First-principles data

* Mn8Si [I4/mmm]: GGA-PBEsol volume 10.5 Å³/atom
* Ge2Si [Cmc21]: MACE-MPA-0 (machine-learned potential) volume 22.4 Å³/atom
* Fe3Pt4In [Pmmm]: GGA-PBEsol volume 14.4 Å³/atom
* CHf₃Sb [Cmcm, No. 63]: GGA-PBEsol volume 17.6 Å³/atom
* AgCuMoPd₅ [Fmm2, No. 42]: GGA-PBEsol (remark: doubtful: it relaxed to a cell whose proportions differ from the given one's by over 8%) volume 14.5 Å³/atom
* Pb₂SSnTe₂ [I4/mmm, No. 139]: r²SCAN volume 31.8 Å³/atom
* MoO₄Zr [Cmmm, No. 65]: r²SCAN volume 12.2 Å³/atom
* CoSe₂Ti₃Zr₃ [P-62m, No. 189]: HSE volume 17.1 Å³/atom
* FeHf₄Zn [P4/mmm, No. 123]: GAM (remark: doubtful: a missing or small moment may come from starting with too little spin, or none) volume 18.9 Å³/atom
* AlO [I4/mmm]: GGA-PBEsol volume 12.8 Å³/atom
* Au₂CuNi₃Sn₆ [P-31m, No. 162]: MACE-MPA-0 (machine-learned potential) volume 19.8 Å³/atom
* Mo₁₃Ta₃ [Pm-3m, No. 221]: r²SCAN volume 16.0 Å³/atom
* Br₁₀NiY₆ [P-1, No. 2]: r²SCAN volume 31.5 Å³/atom
* Hf5TiTe6 [P-62m]: PET-OMat-S (machine-learned potential) volume 23.3 Å³/atom
* Y3Co2Zn [P4/mmm]: PET-OMat-S (machine-learned potential) volume 20.2 Å³/atom
* AlCrMgO₄ [Imma, No. 74]: HSE volume 9.8 Å³/atom
* Ba2IrAl [R3m]: HSE12s volume 37.1 Å³/atom
* Sc3PdAg2 [P4/mmm]: r²SCAN volume 19.2 Å³/atom
* Mg2SeS5 [C2/c]: GGA-PBEsol volume 20.0 Å³/atom
* Li2PtAl [F-43m]: GGA-PBEsol volume 13.5 Å³/atom; vs experiment: volume = 13.47 Å³/atom (diffraction)
* IrRuO4 [P21/c]: r²SCAN volume 9.6 Å³/atom
* AgAuCr₂Pd₄ [I4/mmm, No. 139]: GGA-PBEsol volume 14.8 Å³/atom
* Ag₂BiK₂Na₂Sb [Pm, No. 6]: SevenNet-l3i5 (machine-learned potential) volume 31.9 Å³/atom
* Al₂AsN [Cm, No. 8]: r²SCAN volume 15.4 Å³/atom
* AlClS [P3m1, No. 156]: r2SCAN+D3(BJ) volume 23.0 Å³/atom
* AsK₂PSi [Ima2, No. 46]: MACE-MPA-0+D3(BJ) (machine-learned potential) volume 27.4 Å³/atom
* TaW2 [P63/mmc]: r2SCAN+SOC volume 17.3 Å³/atom
* AuNb₅ [Cmmm, No. 65]: r²SCAN volume 17.8 Å³/atom
* NaLi3C2O6 [P-3m1]: SevenNet-l3i5+D3(BJ) (machine-learned potential) volume 10.7 Å³/atom
* In3GaAl4As8 [Pm]: r²SCAN volume 24.8 Å³/atom
* GeHfO₄ [P-42₁m, No. 113]: GGA-PBEsol volume 10.9 Å³/atom; vs experiment: GeHfO4 (I41/a): volume = 10.34 Å³/atom (diffraction)
* As₃In₅PSb [P1, No. 1]: r²SCAN volume 29.1 Å³/atom